First-principles data

According to PET-MAD-S 1.6 (machine-learned potential), CsAlBrF2 (Imm2) (remark: without LO-TO splitting) has a highest-frequency Γ mode without LO–TO splitting of 756 cm^-1.

According to PET-OMat-S (machine-learned potential), BeCd2S2Se (P3m1, #156) (remark: without LO-TO splitting) has a highest-frequency Γ mode without LO–TO splitting of 574 cm^-1.

At the PET-OMat-S (machine-learned potential) level, Co2GeSi (P4/mmm, #123) (in the unit cell of Ru2GeSi) (remark: without LO-TO splitting) shows a highest-frequency Γ mode without LO–TO splitting of 265 cm^-1.

According to PET-OMat-S (machine-learned potential), HfZr3N4 (Cmmm) (remark: without LO-TO splitting) has a highest-frequency Γ mode without LO–TO splitting of 491 cm^-1.

According to PET-OMAD-S (machine-learned potential), rhombohedral KNbO3 (R3m) (-2.4% uniaxial strain along [11-20]) (remark: without LO-TO splitting) has a highest-frequency Γ mode without LO–TO splitting of 593 cm^-1. Experiment gives unstrained KNbO3 (R3m) a highest zone-centre phonon of 600 cm⁻¹ (A1(TO) frequency).

At the DFT-r2SCAN level, trigonal BaSi2 (P-3m1) (remark: without LO-TO splitting) shows a highest-frequency Γ mode without LO–TO splitting of 402 cm^-1. As measured, BaSi2 (orthorhombic, Pnma) has a highest zone-centre phonon of 486 cm⁻¹ (film, Raman microscopy).

According to DFT-PBEsol, ScBi2FeO6 (R3, #146) (+0.75% (0001) biaxial strain) (remark: not the ground state; without LO-TO splitting) has a highest-frequency Γ mode without LO–TO splitting of 624 cm^-1.

At the DFT-PBEsol level, B3 hafnium mononitride (remark: without LO-TO splitting) shows a highest-frequency Γ mode without LO–TO splitting of 513 cm^-1.

According to PET-MAD-S 1.6+D3(BJ) (machine-learned potential), NaHS (P21/m) (+5.4% shear strain between [001] and [010]) (remark: without LO-TO splitting) has a highest-frequency Γ mode without LO–TO splitting of 2617 cm^-1.

At the DFT-PBEsol level, Cu2InScO4 (P-3m1) (remark: without LO-TO splitting) shows a highest-frequency Γ mode without LO–TO splitting of 729 cm^-1.

At the MACE-MPA-0 (machine-learned potential) level, MnPtNi6 (P4/mmm) (remark: without LO-TO splitting) shows a highest-frequency Γ mode without LO–TO splitting of 240 cm^-1.

According to DFT (LDA), ZrPtSi (F-43m, #216) ((001) biaxial strain, ε_∥ = -1.5%, ε_⊥ = 0) (remark: without LO-TO splitting) has a highest-frequency Γ mode without LO–TO splitting of 290 cm^-1.